Ba2ZnN2 (I4/mmm, no. 139)
functional: PBE
remark: doubtful
hole mass (harmonic mean over directions): 0.685 m_e

ordered Si0.5Sn0.5 (P6_3mc, no. 186), ε_biax = +2.25% in the (0001) plane
functional: r2SCAN
remark: doubtful: the gap is so narrow that the bands may be crossed or inverted
calculated smallest direct gap: 0.085 eV

A15 V3Au (Pm-3n)
functional: vdW-DF-C09
density of states within about 0.2 eV of the Fermi level: 1.779 states/eV per atom

LaRuSi3 (I4mm)
functional: PBEsol+SOC
density of states within about 0.2 eV of the Fermi level: 0.367 states/eV per atom

RbF (Fm-3m, no. 225), same cell size and shape as CsF
functional: PBE
calculated smallest direct gap: 4.780 eV
lab value: unstrained RbF (Fm-3m): band gap 10.0 eV (approximate value)

zinc-blende GaAs (F-43m)
functional: PBEsol
volume: 22.7 Å³ per atom
lab value: volume 22.59 Å³/atom (diffraction)

Ta3AlC (Pm-3m, no. 221)
functional: PBEsol
density: 12.56 g/cm³
mean distance to the nearest neighbour: 2.303 Å
lattice constant a: 4.253 Å
mean distance from the Ta site to its 2 nearest neighbours: 2.127 Å

TaSiC2 (P-4m2, no. 115)
functional: PBEsol
bulk modulus: 218 GPa

B2 TiTc
functional: LDA
bulk modulus: 235 GPa

6H-SiC (P63mc), -1.5% uniaxial strain along [0001]
functional: GFN1-xTB (tight binding)
hole mass (harmonic mean over directions): 0.898 m_e
energy relative to the unstrained cell: 3.418 meV/atom
uniaxial stress, positive in tension: -6.496 GPa
lab value: unstrained SiC (6H, P63mc): hole mass 1 m_e

SrCd2As2 (P-3m1, no. 164)
functional: GW (G₀W₀@PBE)
calculated smallest direct gap: 0.726 eV

InGa2P3 (I-4m2, no. 119), same cell size and shape as InGa2As3
functional: PBEsol
electron effective mass: 0.03 electron masses

BNO4 (I-4)
functional: PBEsol
volume: 8.1 Å³ per atom

ordered Ga0.5Al0.5P0.5Sb0.5 (Pmm2, no. 25), -3.6% strain applied along the [010] axis
functional: PBEsol on HSE06 bands + SOC
remark: doubtful
hole mobility at 300 K (across the stress, on average): 282.1 cm²/(V s)

wurtzite BP, pressurized to 4 GPa
functional: PBE+D3(BJ)
electron effective mass: 0.34 electron masses
lab value: BP (zincblende, F-43m) at ambient pressure: electron mass 0.67 m_e (300 K)

cubic perovskite CsHgF3 (Pm-3m, no. 221)
functional: r2SCAN
remark: doubtful
hole mass (harmonic mean over directions): 0.861 m_e

KLiTe (P4/nmm, no. 129)
functional: HSE06
calculated smallest direct gap: 3.264 eV

cubic K3Bi
functional: PBEsol
remark: without LO-TO splitting
highest zone-center phonon: 112 cm⁻¹

Na2HgO2 (I4/mmm, no. 139), pressurized to 7.5 GPa
functional: PBEsol
volume: 13.6 Å³ per atom
lab value: Na2HgO2 (I4/mmm) at ambient pressure: volume 15.49 Å³/atom (diffraction)

Li3In2 (R-3m, no. 166), [1-100], [0001] shear strain component = +1.5%
functional: PET-OMAD-S (machine-learned potential)
energy relative to the unstrained cell: 0.250 meV/atom
shear stress: 0.295 GPa

body-centered cubic W, ε_biax = +1% in the (111) plane
functional: r2SCAN
density of states within about 0.2 eV of the Fermi level: 0.390 states/eV per atom
mean Fermi velocity: 8.366 10⁵ m/s
Drude plasma energy (mean over directions): 7.400 eV
Drude plasma energy (in the basal plane): 7.364 eV
Drude plasma energy (along c): 7.472 eV
resistivity times mean free path, ρλ (mean over directions): 9.077 10⁻¹⁶ Ω m²
lab value: W (Im-3m): product of resistivity and mean free path 10.1 10⁻¹⁶ Ω m² (film, by Fuchs' model, Fuchs-Sondheimer fit of resistivity against thickness); unstrained W (Im-3m): plasma energy 6.41 eV (Drude fit by eye to infrared optical constants), plasma energy 7 eV (infrared surface-wave interferometry)

ordered Ta0.75Nb0.25C (I4/mmm, no. 139)
functional: PBEsol
remark: without LO-TO splitting
highest zone-center phonon: 632 cm⁻¹

PbSnSeTe (R3m)
functional: PBEsol
shear modulus (Hill average): 29.58 GPa
Young's modulus (Hill average): 74.12 GPa
elastic constant C11: 87.82 GPa
elastic constant C12: 23.76 GPa
elastic constant C13: 38.69 GPa
elastic constant C33: 71.60 GPa

CsCl-type TiRe
functional: LDA
elastic constant C44: 80.81 GPa
Poisson's ratio (Hill average): 0.342
longitudinal speed of sound in a polycrystal: 5.320 km/s
transverse speed of sound in a polycrystal: 2.607 km/s
elastic Debye temperature: 359.1 K

cubic BN, +2.4% strain applied along the [110] axis
functional: WC
electron effective mass: 0.38 electron masses

ZnSe (Fm-3m)
functional: PBEsol
formation energy: -0.41 eV per atom
lab value: ZnSe (F-43m): formation enthalpy -163.18 kJ/mol, or -0.8456 eV/atom

SrCaTe2 (P4/mmm)
functional: PET-OMAD-S (machine-learned potential)
shear modulus (Hill average): 23.10 GPa
Young's modulus (Hill average): 58.01 GPa
highest zone-centre vibration of the computed cell: 147.8 cm⁻¹
energy of mixing from SrTe and CaTe in the Fm-3m structure: 18.57 meV/atom
Poisson's ratio (Hill average): 0.256
longitudinal speed of sound in a polycrystal: 3.865 km/s

C54 TiSi2 (Fddd, no. 70), ε_biax = -1% in the (001) plane
functional: MACE-MPA-0 (machine-learned potential)
volume: 13.8 Å³ per atom
lab value: unstrained TiSi2 (Fddd): volume 14.14 Å³/atom (diffraction)

B1 CaTe
functional: PBEsol
volume: 31.2 Å³ per atom
lab value: volume 31.93 Å³/atom (diffraction)

D03 Cu3Al
functional: EAM (force field)
volume: 13.2 Å³ per atom

B2 AuZn (Pm-3m)
functional: PBEsol
density: 14.29 g/cm³
mean distance to the nearest neighbour: 2.706 Å
lattice constant a: 3.124 Å
mean distance from the Au site to its 8 nearest neighbours: 2.706 Å
lab value: a = 3.19 Å (diffraction)

TiTaRu2 (P4/mmm, no. 123)
functional: PW91
density of states within about 0.2 eV of the Fermi level: 0.820 states/eV per atom
mean Fermi velocity: 2.951 10⁵ m/s